First-principles data

Crystal & Symmetry & Case & Theory & Remark & Result & measured \\
\hline
CaTi2O5 & Pmmn & - & G0W0@r²SCAN & - & minimum vertical band gap from one-shot GW with spin-orbit coupling 5.56 eV; theoretical direct QP gap minus fundamental QP gap (G_0W_0, SOC included) 0.01 eV & - \\
LaNi3PdGa & P2/m & - & r²SCAN & - & K_0 136 GPa & - \\
In2SbTe & P4/mmm & - & r²SCAN+rVV10 & - & K_0 55 GPa & - \\
La3Ag4Si4 & Immm & - & r²SCAN & - & cell volume per atom 22.0 Å³ per atom & - \\
pyrochlore cadmium pyrotantalate & - & silicon interstitial defect (Si(i)) & the study of a defect (r²SCAN, against HSE06's band edges) & - & E_form (mid-gap Fermi level, growth conditions favoring the defect) -1.86 eV; formation energy of the interstitial with the Fermi level at midgap, referenced to the pure element -5.37 eV & - \\
Ti5Bi & P21/m & - & r²SCAN+rVV10 & - & shear modulus 48 GPa; E 126 GPa & - \\
SrAl2O4 & P21 & - & r²SCAN & - & ΔE_f -3.32 eV per atom & formation enthalpy -2325 kJ/mol, or -3.442 eV/atom (298 K, Barin's thermochemical tables) \\
rhombohedral barium titanium oxide & - & - & HSEsol & - & cell volume per atom 12.5 Å³ per atom & volume 12.84 Å³/atom (diffraction) \\
CrSb3C8N8H20F24 & P1 & - & r²SCAN+rVV10 & the magnetic order is undecided & net magnetic moment μ 0.02 μB per atom & - \\
Hf3TaRu4 & P4/mmm & (214) facet & r²SCAN & - & surface energy 2.56 J m⁻² & - \\
MnRu16Si15 & Fm-3m & - & r²SCAN & - & shear modulus 111 GPa; E 293 GPa & - \\
SrZrSe3 & Pnma & - & a search for surface states (r²SCAN+rVV10) & - & theoretical energy depth to which empty surface states extend into the bandgap 0.00 eV; theoretical intrusion of filled surface bands into the bulk gap 0.00 eV; theoretical part of the energy gap E_g taken up by surface states 0.00 eV & - \\
ThCoGe & Pnma & - & r²SCAN & - & cell volume per atom 19.2 Å³ per atom & - \\
Cu2SiTe3 & Cc & interstitial N & r²SCAN+rVV10, against HSE06's band edges & - & deepest defect level measured from the nearest band edge 0.40 eV & - \\
D019 Fe3Ga & P63/mmc & - & r²SCAN & - & elongation of the equilibrium crystal habit 1.113; flatness of the equilibrium crystal shape 1; area fraction of the dominant facet family in the Wulff shape 34 %; Wulff-averaged surface energy 1.89 J m⁻²; formation energy ΔE_f for a 5 nm crystallite 0.095 eV per atom; sphericity Ψ of the equilibrium particle shape 0.95 & - \\
Ga2AlAsTe3 & Cc & - & HSE & - & theoretical E_g^dir 1.53 eV; theoretical E_g^SOC 1.20 eV & - \\
Cr5B3 & I4/mcm & (111) facet, non-spin-polarized & r²SCAN & - & surface energy 3.84 J m⁻² & - \\
Pb3Sb2Te2S4 & R-3m & - & r²SCAN+rVV10 & - & cell volume per atom 27.9 Å³ per atom & - \\
Mg4Se3S & R3m & Ag on Mg's site & the study of a defect (r²SCAN+rVV10, along one configuration coordinate) & - & FWHM of the defect emission band at 300 K 0.34 eV; Huang–Rhys parameter S of the defect center 10.2 & - \\
Mn2Pd3 & I4/mmm & (105) facet, slab: large & learned potential, on a structure that it relaxed and DFT didn't & - & machine-learning force field (MLFF) adsorption energy ΔE_ads of O at a geometry relaxed only with the MLFF 0.02 eV & - \\
Pd3Pt2 & I4/mmm & (107) surface & GGA-PBEsol & - & surface energy 1.89 J m⁻² & - \\
ScMg2Ag & F-43m & neutral magnesium vacancy defect (VMg) & r²SCAN & - & M_tot(with vacancy) − M_tot(pristine) 0.00 Bohr magnetons & - \\
Li2CdSiO4 & Pmn21 & (120) facet & r²SCAN & - & surface energy 0.76 J m⁻² & - \\
Ag2ZnGeTe4 & I-4 & (110) facet & the study of adsorption in HSE06 (starting from r²SCAN's structures) & - & CO adsorption energy (HSE06) -0.22 eV & - \\